Measurements on Fe2Mo3O8 (P63mc) find an ordered moment of 4.6 μB (for Fe, 4.2 K, neutron powder diffraction). At the r²SCAN+U level, Fe₂Mo₃O₈ [#160] shows a maximum local moment m_max of 3.43 μ_B, a μ0M of 0.00 T and a ferromagnetic stabilization energy relative to the lowest competing magnetic order of -13 meV per magnetic atom. According to DFT-r2SCAN, Ni₉Ta₂Zn [#139] has a theoretical band-gap energy of 0.00 eV. At the DFT-PBE level, AlAsO₄ [#109] shows a theoretical band-gap energy of 0.72 eV. At the DFT-r2SCAN level, K₅Mo₃O₃₁Re₈ [#38] (remark: the magnetic order is undecided) shows a maximum local moment m_max of 0.27 μ_B, a μ0M of 0.03 T and a modulus of the electron spin polarization P(EF) of 6 %. At the DFT-r2SCAN level, B₂Fe [#62] shows a total magnetic moment per atom of 0.00 μ_B/atom. According to DFT-r2SCAN, Mn2Co2Zn [P41212] has a maximum local moment m_max of 3.61 μ_B, a μ0M of 1.93 T, a modulus of the electron spin polarization P(EF) of 32 % and a ferromagnetic stabilization energy relative to the lowest competing magnetic order of 68 meV per magnetic atom. According to DFT-r2SCAN, CrO₄Ru [#109] has a formation energy of -1.68 eV/atom. At the DFT-r2SCAN level, Li2MoNF5 [P-1] shows a theoretical band-gap energy of 1.42 eV.